Calculated properties

Crystal  Symmetry  Functional  Volume [Å³ per atom]  measured
BaCo4TcO7  F-43m  r2SCAN+U  12.6  -
PdNiCo₄  P6̄  r2SCAN meta-GGA  11.4  -
CsNi2PdS4  Cmmm  DFT (PBE)  25.8  -
AuNa₆Te₂F  Fm3̄m  DFT (PBE)  25.6  -
beta-barium fluorozirconate  -  r2SCAN meta-GGA  15.0  volume = 15.02 Å³/atom (293 K, diffraction)
In₂IBr  P4/mmm  DFT (PBE)  41.0  -
NbAgI₆  C222₁  r2SCAN+rVV10  37.2  -
Ni₃Mg₅Sb  C222  DFT (PBE)  18.1  -
AuPtCa₄N₂  Amm2  r2SCAN meta-GGA  19.3  -
Mn₃WB₄  Cm  r2SCAN meta-GGA  9.1  -
K2BrCl  Cmc21  HSEsol  32.9  -
Sc2Fe2C3  C2/m  r2SCAN meta-GGA  11.5  -